Simulation summary

HSE06 hybrid DFT run on rubidium lithium sulfide (RbLiS) (space group P4/nmm) finished: volume = 23.6 Å³ per atom; vs experiment: volume 23.67 Å³/atom (diffraction)
r²SCAN+rVV10 run on potassium zinc antimonide (KZn2Sb2) (space group I4/mmm) finished: volume = 27.0 Å³ per atom
r2SCAN meta-GGA run on indium tin telluride (In2Sn3Te4) (space group P-3m1) finished: volume = 32.1 Å³ per atom
r2SCAN meta-GGA run on Sm3TaO7 (space group C2221) finished: volume = 14.1 Å³ per atom
DFT (PBEsol) run on InHf2C MAX phase (space group P6_3/mmc) finished: volume = 17.2 Å³ per atom
r2SCAN meta-GGA run on lanthanum copper zinc phosphide (LaCuZnP2) (space group P3m1) finished: volume = 19.3 Å³ per atom
r2SCAN meta-GGA run on LiMgBe3Al (space group R3m) finished: volume = 12.7 Å³ per atom
r2SCAN meta-GGA run on calcium cadmium nitride (CaCd2N2) (space group P-3m1) finished: volume = 15.4 Å³ per atom
DFT-LDA run on rubidium uranium zirconium oxide (Rb2UZrO6) (space group Fm-3m) finished: volume = 14.5 Å³ per atom
r2SCAN meta-GGA run on cadmium tin fluoride (CdSnF4) (space group Aem2) finished: volume = 15.1 Å³ per atom
r2SCAN meta-GGA run on lutetium iron germanide (LuFe2Ge2) (space group I4/mmm) finished: volume = 16.1 Å³ per atom
DFT (PBEsol) run on OsIrAl2 (space group Fm-3m) finished: volume = 13.3 Å³ per atom
r2SCAN meta-GGA run on silver aluminum titanium sulfide (AgAlTi2S6) (space group P-31m) finished: volume = 20.0 Å³ per atom
r²SCAN+rVV10 run on SrAtF (space group P4/nmm) finished: volume = 28.1 Å³ per atom
r2SCAN meta-GGA run on Li2IrPt intermetallic (space group P-6m2) finished: volume = 13.4 Å³ per atom
r2SCAN meta-GGA run on yttrium palladium silicide (Y3Pd2Si3) (space group Cmcm) finished: volume = 19.6 Å³ per atom
r2SCAN meta-GGA run on MgLi2GeO4 (space group P4_122) finished: volume = 8.6 Å³ per atom
r²SCAN+rVV10 run on Tl2SiF6 (space group Fm-3m) finished: volume = 16.1 Å³ per atom
r²SCAN+D4 run on mercury aluminum sulfide (Hg3Al2S4) (space group C2/m) finished: volume = 23.8 Å³ per atom
r2SCAN meta-GGA run on IrBeP (space group P213) finished: volume = 13.4 Å³ per atom
r2SCAN meta-GGA run on ScPd6In (space group Fm-3m) finished: volume = 15.8 Å³ per atom
r2SCAN meta-GGA run on CsClO4 (space group Pnma) finished: volume = 19.4 Å³ per atom; vs experiment: CsClO4 (F-43m): volume 21.01 Å³/atom (diffraction)
r2SCAN meta-GGA run on Ti2WCo9 intermetallic (space group R3m) finished: volume = 11.5 Å³ per atom
r2SCAN meta-GGA run on lithium silicide (Li4Si) (space group P-3m1) finished: volume = 19.1 Å³ per atom
r²SCAN+rVV10 run on Sn3Se2S4 (space group P-3m1) finished: volume = 24.4 Å³ per atom
r2SCAN meta-GGA run on CsPd3PbTe2 (space group R-3m) finished: volume = 32.8 Å³ per atom
r²SCAN+rVV10 run on Pd2Te4Se3 (space group R3) finished: volume = 23.7 Å³ per atom
DFT (PBE) run on cubic NbSrO3 finished: volume = 13.4 Å³ per atom; vs experiment: NbSrO3 (Pnma): volume 13.07 Å³/atom (diffraction)
r2SCAN meta-GGA run on LuNa3Sb2F12 (space group P3) finished: volume = 12.8 Å³ per atom
r2SCAN meta-GGA run on BaHI (space group P4/nmm) finished: volume = 29.3 Å³ per atom; vs experiment: volume 28.73 Å³/atom (diffraction)
r2SCAN meta-GGA run on Mg2TlPb intermetallic (space group Fm-3m) finished: volume = 25.0 Å³ per atom
r²SCAN+rVV10 run on hafnium titanium antimonide (Hf2TiSb3) (space group R-3m) finished: volume = 23.4 Å³ per atom